compound  space group  functional  calculated band gap [eV]  lab value
tetragonal LaBiOS2  -  DFT-HSE06  1.24  band gap = 1.0 eV (tetragonal layered, CeOBiS2 type, powder, diffuse reflectance)
Li5SbO5  C2/m  an optimally tuned hybrid with spin-orbit coupling  6.40  -